PBEsol predicts that monoclinic BrCa4ClH6 (C2/m) (+1.5% biaxial strain parallel to (010)) (remark: without LO-TO splitting) has a highest phonon wavenumber at q = 0 (without LO–TO splitting) of 1108 cm-1.
PBEsol predicts that tetragonal NiRu2W (P4/mmm) (in the NbRu2Ni lattice) has a calculated band-gap energy of 0.00 eV.
PET-OMat-S (machine-learned potential) predicts that TiGa2Al (I4/mmm) has a shear modulus (VRH average) of 68.62 GPa, a VRH-averaged elastic modulus E of 165.6 GPa, an elastic stiffness constant C11 of 175.1 GPa, an elastic stiffness constant C12 of 61.60 GPa, an elastic stiffness constant C13 of 44.63 GPa and an elastic stiffness constant C33 of 193.3 GPa.
LAK gives Li2Mg2TlGaO6 (C2) an electron band mass of 0.35 m_0.
HISS predicts that beta-CuPd (-0.5% biaxial strain parallel to (111)) has a mean atomic volume of 13.4 Å³ per atom. In experiments on unstrained CuPd (Pm-3m), the volume is 13.34 Å³/atom (diffraction).
EV93 predicts that monoclinic Br2CsFHRb3 (Pm) (remark: doubtful) has a direction-averaged hole mass m_h (harmonic mean) of 3.617 m_0.
r2SCAN+SOC predicts that Y4Hf3ZrSb4 (C2/m) has a calculated band-gap energy of 0.00 eV.
PET-OMat-S (machine-learned potential) predicts that tetragonal AlGa2P3 (I-4m2) (+1.5% biaxial strain parallel to (001)) has a Tr(κ_L)/3 at 300 K of 38.22 W/(m·K), a lattice thermal conductivity perpendicular to the c axis at 300 K of 42.52 W/(m·K) and a κ_l,avg (300 K, no isotope scattering) of 39.26 W/(m·K).
PET-OMat-S (machine-learned potential) gives orthorhombic Al4CuNiTa4 (Amm2) a compression modulus of 159 GPa.
HSE06 gives Ag2CdSiTe4 (I-42m) a calculated band-gap energy of 1.08 eV.
PBEsol predicts that A15 GaV3 (-1.5% biaxial strain parallel to (001)) (remark: without LO-TO splitting) has a highest phonon wavenumber at q = 0 (without LO–TO splitting) of 272 cm-1.
HSE06 predicts that orthorhombic Au3In (Pmm2) (in the Au3Ag lattice) has a calculated band-gap energy of 0.00 eV.
LDA predicts that orthorhombic I3In2Na (Immm) (-1.5% biaxial strain parallel to (010)) has an orientationally averaged electronic relative permittivity ε_r,∞ of 7.410 and a n_avg (long-wavelength limit, mean over directions) of 2.722.
LDA predicts that hexagonal CdKP (P63/mmc) (remark: without LO-TO splitting) has a highest phonon wavenumber at q = 0 (without LO–TO splitting) of 293 cm-1.
PET-OMat-S+D3(BJ) (machine-learned potential) gives trigonal HfS4Sn (P3m1) (remark: without LO-TO splitting) a highest phonon wavenumber at q = 0 (without LO–TO splitting) of 357 cm-1.
PBEsol gives TlMgScI2Br4 (C2) a mean atomic volume of 34.2 Å³ per atom.
MACE-MPA-0 (machine-learned potential) gives tetragonal BaLiP2Sc (I-4m2) a mean atomic volume of 23.5 Å³ per atom.
HISS predicts that monoclinic Ag2CuO6Pd3 (P2/m) has a mean atomic volume of 12.8 Å³ per atom.
r2SCAN predicts that Mo3Ag (Pm-3n) has a lowest Γ-point phonon frequency excluding acoustic modes (imaginary reported as negative) of 101.2 cm-1.
optPBE-vdW gives rhombohedral Au3Bi2CsNa2 (R-3m) (remark: doubtful: it relaxed to a cell whose proportions differ from the given one's by over 8%) a calculated band-gap energy of 0.30 eV.
PBEsol gives monoclinic S5Ta2 (C2/m) a compression modulus of 34 GPa.
HSE06 predicts that Y3AuZn2 (P4/mmm) has a compression modulus of 69 GPa.
vdW-DF2 gives tetragonal Ga3MgPt (I4mm) a mean atomic volume of 20.7 Å³ per atom.
LDA predicts that Mn2CoGe (F-43m) (+3% shear strain between [110] and [001]) (remark: doubtful) has a net magnetic moment μ of 0.76 μB/atom. In experiments on unstrained Mn2CoGe (F-43m), the saturation moment per atom is 0.7475 μB (polycrystal, 5 K, SQUID).
rev-vdW-DF2 gives AuNCO (Cmcm) a calculated minimum direct energy gap of 1.551 eV.
PBEsol predicts that FeB2 (Pnma) has a mean atomic volume of 7.0 Å³ per atom. Experiment gives FeB2 (P6/mmm) a volume of 8.12 Å³/atom (diffraction).
optB88-vdW gives monoclinic GeSe4Sn (C2/m) (-0.75% biaxial strain parallel to (100)) a lowest Γ-point phonon frequency excluding acoustic modes (imaginary reported as negative) of 58.20 cm-1.
r2SCAN+D3(BJ) predicts that monoclinic S2Se (C2) (uniaxial strain ε = +1.5% along [010]) has a strain averaged over the two transverse directions of -0.519 %.
r2SCAN gives NaLiCdO2 (P3m1) (-3% biaxial strain in the (11-20) plane) an ε_zz (z normal to the (11-20) plane) of 2.390 %.
r2SCAN predicts that rhombohedral Mg4S5Zn (R-3m) (remark: without LO-TO splitting) has a highest phonon wavenumber at q = 0 (without LO–TO splitting) of 401 cm-1.
PBEsol gives tetragonal BaNSnSr2 (P4/mmm) an electronic DOS in a window of about ±0.2 eV centered on the Fermi energy of 0.984 states/eV per atom, a shear modulus (VRH average) of 25.30 GPa, a VRH-averaged elastic modulus E of 62.89 GPa, an elastic stiffness constant C11 of 78.13 GPa, an elastic stiffness constant C12 of 26.15 GPa and an elastic stiffness constant C13 of 26.76 GPa.
rMGGAC predicts that MgCd3S2Te2 (Fmm2) has a direction-averaged hole mass m_h (harmonic mean) of 0.442 m_0.